Calculations on PdNiAg2 in Pmmm with PET-OMat-S (machine-learned potential) yield a shear modulus (Hill average) of 37.95 GPa, a Young's modulus (Hill average) of 103.5 GPa, a Poisson's ratio (Hill average) of 0.364, a longitudinal speed of sound in a polycrystal of 4.155 km/s, a transverse speed of sound in a polycrystal of 1.919 km/s and an elastic Debye temperature of 259.0 K.
With PET-OMat-S (machine-learned potential), we obtain for monoclinic Au1 Ti4 Zn1 in #12 a shear modulus (Hill average) of 47.77 GPa, a Young's modulus (Hill average) of 126.1 GPa and a highest zone-centre vibration of the computed cell of 300.4 cm⁻¹.
Calculations on cubic Si1 Sn1 in #216 with DFT-LDA yield a shear modulus (Hill average) of 39.86 GPa, a Young's modulus (Hill average) of 98.99 GPa, an elastic constant C11 of 101.8 GPa, an elastic constant C12 of 44.93 GPa, an elastic constant C44 of 49.96 GPa and a Poisson's ratio (Hill average) of 0.242.
Calculations on monoclinic As2 Ga3 In3 P3 Sb1 in #8 with PET-OMAD-S (machine-learned potential) yield a shear modulus (Hill average) of 28.31 GPa, a Young's modulus (Hill average) of 73.23 GPa, a highest zone-centre vibration of the computed cell of 337.9 cm⁻¹, an energy of mixing from InGaPAs and InGaPSb in the P1 structure of 15.82 meV/atom, a Poisson's ratio (Hill average) of 0.293 and a Vickers hardness (empirical estimate) of 4.275 GPa.
With PET-OMAD-S (machine-learned potential), we obtain for trigonal In2 P1 Sb1 in #156 a shear modulus (Hill average) of 21.10 GPa, a Young's modulus (Hill average) of 55.50 GPa, an elastic constant C11 of 78.02 GPa, an elastic constant C12 of 38.44 GPa, an elastic constant C13 of 29.87 GPa and an elastic constant C33 of 98.87 GPa.
Calculations on cubic In3 N4 Sc1 in #221 with DFT (PBE) (remark: doubtful) yield a shear modulus (Hill average) of 94.40 GPa, a Young's modulus (Hill average) of 235.2 GPa, a Poisson's ratio (Hill average) of 0.246, a longitudinal speed of sound in a polycrystal of 6.264 km/s, a transverse speed of sound in a polycrystal of 3.637 km/s and an elastic Debye temperature of 511.6 K.
Calculations on monoclinic Ge3 Mg2 O8 in #12 with rigid-ion Morse (force field) yield a shear modulus (Hill average) of 58.63 GPa, a Young's modulus (Hill average) of 156.8 GPa, a Poisson's ratio (Hill average) of 0.337, a longitudinal speed of sound in a polycrystal of 7.065 km/s, a transverse speed of sound in a polycrystal of 3.504 km/s and an elastic Debye temperature of 533.8 K.
Calculations on InGaAl2O6 in R3 with SevenNet-l3i5 (machine-learned potential) yield a shear modulus (Hill average) of 98.63 GPa, a Young's modulus (Hill average) of 252.8 GPa, an elastic constant C11 of 367.5 GPa, an elastic constant C12 of 155.2 GPa, an elastic constant C13 of 100.7 GPa and an elastic constant C33 of 306.8 GPa.
Calculations on PbSiSn2 in Cm with PET-OMat-S (machine-learned potential) yield a shear modulus (Hill average) of 20.25 GPa, a Young's modulus (Hill average) of 51.57 GPa, a highest zone-centre vibration of the computed cell of 303.8 cm⁻¹ and an energy of mixing from SiSn and PbSn in the Cm structure of 56.28 meV/atom.
With MACE-MPA-0+D3(BJ) (machine-learned potential), we obtain for Ba5CaN2Sb2 in I4/mmm a shear modulus (Hill average) of 24.79 GPa, a Young's modulus (Hill average) of 60.30 GPa, a highest zone-centre vibration of the computed cell of 289.7 cm⁻¹, a Poisson's ratio (Hill average) of 0.216, a longitudinal speed of sound in a polycrystal of 3.564 km/s and a transverse speed of sound in a polycrystal of 2.145 km/s.
Calculations on tetragonal Pb3 S1 Sn1 Te3 in #123 with MACE-MPA-0 (machine-learned potential) yield a shear modulus (Hill average) of 20.41 GPa, a Young's modulus (Hill average) of 52.18 GPa, an elastic constant C11 of 64.77 GPa, an elastic constant C12 of 38.36 GPa, an elastic constant C13 of 12.21 GPa and an elastic constant C33 of 97.72 GPa.
With PET-OMAD-S (machine-learned potential), we obtain for tetragonal Al1 Ga2 In1 Sb4 in #111 a shear modulus (Hill average) of 25.71 GPa, a Young's modulus (Hill average) of 65.54 GPa, a highest zone-centre vibration of the computed cell of 305.1 cm⁻¹, an energy of mixing from Al3InSb4 and InGa3Sb4 in the P-43m structure of 1.893 meV/atom, a Poisson's ratio (Hill average) of 0.275 and a Vickers hardness (empirical estimate) of 3.883 GPa.
Calculations on γ-CuBr in F-43m with DFT (PBEsol) yield a shear modulus (Hill average) of 12.74 GPa, a Young's modulus (Hill average) of 35.48 GPa, an elastic constant C11 of 64.21 GPa, an elastic constant C12 of 50.12 GPa, an elastic constant C44 of 18.94 GPa and a Poisson's ratio (Hill average) of 0.392. Experimentally, it has a C11 of 43.5 GPa, a C12 of 34.9 GPa and a C44 of 14.7 GPa.
Calculations on monoclinic S3 Th1 in #11 with r2SCAN+D3(BJ) yield a shear modulus (Hill average) of 18.56 GPa, a Young's modulus (Hill average) of 47.28 GPa and a Poisson's ratio (Hill average) of 0.274.
With DFT (PBE), we obtain for orthorhombic Al2 As1 In2 P3 in #25 a shear modulus (Hill average) of 36.36 GPa and a Young's modulus (Hill average) of 92.37 GPa.
With rigid-ion Morse (force field), we obtain for tetragonal Ba2 Ca1 O12 Sn4 Sr1 in #139 a shear modulus (Hill average) of 67.73 GPa, a Young's modulus (Hill average) of 177.4 GPa, a highest zone-centre vibration of the computed cell of 857.1 cm⁻¹, a Poisson's ratio (Hill average) of 0.309, a longitudinal speed of sound in a polycrystal of 6.136 km/s and a transverse speed of sound in a polycrystal of 3.224 km/s.
Calculations on monoclinic Hg1 Se1 Te3 Zn3 in #8 with PET-MAD-S 1.6 (machine-learned potential) yield a shear modulus (Hill average) of 21.05 GPa, a Young's modulus (Hill average) of 54.92 GPa, a highest zone-centre vibration of the computed cell of 195.3 cm⁻¹, an energy of mixing from HgZn3Se4 and HgZn3Te4 in the Cm structure of 12.74 meV/atom, a Poisson's ratio (Hill average) of 0.304 and a longitudinal speed of sound in a polycrystal of 3.472 km/s.
With MACE-MPA-0 (machine-learned potential), we obtain for rhombohedral Al3 Ga1 La4 O12 in #148 a shear modulus (Hill average) of 97.34 GPa, a Young's modulus (Hill average) of 248.5 GPa, a highest zone-centre vibration of the computed cell of 704.2 cm⁻¹, an energy of mixing from LaGaO3 and LaAlO3 in the R-3c structure of 3.881 meV/atom, a Poisson's ratio (Hill average) of 0.277 and a longitudinal speed of sound in a polycrystal of 6.944 km/s.
With MACE-MPA-0+D3(BJ) (machine-learned potential), we obtain for Hf2Sn2Se7S in Cm a shear modulus (Hill average) of 17.30 GPa, a Young's modulus (Hill average) of 42.29 GPa, a highest zone-centre vibration of the computed cell of 280.6 cm⁻¹, an energy of mixing from HfSnS4 and HfSnSe4 in the P3m1 structure of -8.768 meV/atom and a Poisson's ratio (Hill average) of 0.222.
Calculations on zinc-blende mercury telluride with DFT (PBEsol) (remark: doubtful) yield a shear modulus (Hill average) of 11.49 GPa, a Young's modulus (Hill average) of 31.59 GPa, an elastic constant C11 of 50.22 GPa, an elastic constant C12 of 37.96 GPa, an elastic constant C44 of 17.47 GPa and a Poisson's ratio (Hill average) of 0.375. Measurements on HgTe (F-43m) find a shear modulus of 14.7 GPa, a Young's modulus of 39.4 GPa (290 K, Hill average from single-crystal stiffnesses), a C11 of 54.8 GPa (zincblende, 290 K), a C12 of 38.1 GPa (zincblende, 290 K), a C44 of 22.6 GPa and a Poisson's ratio of 0.344 (isotropic average of measured elastic constants).
With PET-MAD-S 1.6 (machine-learned potential), we obtain for orthorhombic Ba2 Ge1 Si3 in #44 a shear modulus (Hill average) of 23.65 GPa, a Young's modulus (Hill average) of 60.14 GPa, a highest zone-centre vibration of the computed cell of 400.9 cm⁻¹ and an energy of mixing from BaGe2 and BaSi2 in the I41/amd structure of 1.106 meV/atom.
Calculations on cubic Ba4 S3 Se1 in #221 with PET-OMat-S (machine-learned potential) yield a shear modulus (Hill average) of 23.28 GPa, a Young's modulus (Hill average) of 58.47 GPa, a highest zone-centre vibration of the computed cell of 160.7 cm⁻¹, an energy of mixing from BaS and BaSe in the Fm-3m structure of 9.454 meV/atom, a Poisson's ratio (Hill average) of 0.256 and a longitudinal speed of sound in a polycrystal of 4.041 km/s.
Calculations on tetragonal Cd1 Hg2 Te4 Zn1 in #121 with PET-OMat-S (machine-learned potential) yield a shear modulus (Hill average) of 15.19 GPa, a Young's modulus (Hill average) of 39.81 GPa, a highest zone-centre vibration of the computed cell of 157.0 cm⁻¹, an energy of mixing from HgZnTe2 and HgCdTe2 in the P-4m2 structure of -1.491 meV/atom, a Poisson's ratio (Hill average) of 0.310 and a longitudinal speed of sound in a polycrystal of 2.915 km/s.
Calculations on cubic Ag1 Cd7 in #225 with PET-OMat-S (machine-learned potential) yield a shear modulus (Hill average) of 2.86 GPa, a Young's modulus (Hill average) of 8.42 GPa, an elastic constant C11 of 60.70 GPa, an elastic constant C12 of 40.08 GPa, an elastic constant C44 of 0.73 GPa and a highest zone-centre vibration of the computed cell of 123.4 cm⁻¹.